Simulation summary

DFT-PBEsol run on Al1 Ga2 In1 O6 (space group P-3m1, no. 164), +1.5% (10-10) biaxial strain (remark: doubtful: it includes the strain energy of another functional's geometry) finished: energy relative to the unstrained cell = 6.846 meV/atom
MACE-MPA-0 (machine-learned potential) run on C1 N2 Nb1 Ru2 (space group Pm, no. 6) finished: volume = 11 Å³/atom
DFT-PBE run on face-centered cubic Pd finished: volume = 15 Å³/atom; vs measured: volume = 14.75 Å³/atom (diffraction)
WC run on N6 Nb1 Ta5 (space group R3, no. 146) (remark: doubtful: it includes the strain energy of another functional's geometry) finished: formation energy = -0.9 eV/atom
SevenNet-l3i5 (machine-learned potential) run on Ba1 Co1 O1 Se1 (space group Cmcm, no. 63) (remark: without LO-TO splitting) finished: highest zone-center phonon frequency = 502 cm-1
DFT-r2SCAN run on Ge4 Se1 Sn3 Te6 (space group Cm, no. 8) finished: lattice constant a = 7.851 Å, lattice constant b = 4.280 Å, lattice constant c = 24.86 Å, density = 5.993 g/cm³, mean distance to the nearest neighbour = 2.841 Å, β of the conventional cell = 98.38 °
DFT-PBEsol run on Al4 Ge3 Si1 Y4 (space group Amm2, no. 38), (001)-plane biaxial strain: +3%, cell clamped out of plane finished: density of states within about 0.4 eV of the Fermi level = 0.327 states/eV per atom, energy relative to the unstrained cell = 21.56 meV/atom, mean in-plane stress, positive in tension = 5.559 GPa
SevenNet-l3i5 (machine-learned potential) run on Pd3Co2NiSi3 (space group Pm) finished: lowest optical phonon at the zone centre (negative if imaginary) = 69.62 cm⁻¹